Calculated properties

Li3NiCoMnO6 (C2, no. 5)
functional: LAK
remark: without LO-TO splitting
highest optical phonon frequency at Γ: 604 cm^-1

layered LiCoO2 (R-3m)
functional: GGA-PBE
formation enthalpy: -1.49 eV/atom
observed: formation enthalpy = -1.757 eV/atom (powder, 298 K, high-temperature oxide melt drop solution calorimetry)